First-principles data

optB86b-vdW predicts that Po2Te [C2] has an atomic volume of 35.9 Å^3/atom.

r2SCAN predicts that B6BeNi2Y3 [Cmmm] has an atomic volume of 11.4 Å^3/atom.

r2SCAN predicts that BiKSn [Imm2] has an atomic volume of 37.4 Å^3/atom.

r2SCAN+U predicts that Lu2Mo2O7 [I4_1/a] has an atomic volume of 12.1 Å^3/atom.

r2SCAN predicts that LuNaO8Si2Sr2 [P2_1/c] has an atomic volume of 13.4 Å^3/atom.

HSE06 gives Cu2NiGeO4 [C2/m] an atomic volume of 10.9 Å^3/atom.

When SnP2O7 (Pa-3) is measured, the volume is 14.04 Å³/atom (diffraction). HSE06 gives tin(IV) pyrophosphate (SnP2O7) [P2_12_12_1] an atomic volume of 14.0 Å^3/atom.

r2SCAN+D4 gives Hg2Po3Ra [Cmcm] an atomic volume of 36.2 Å^3/atom.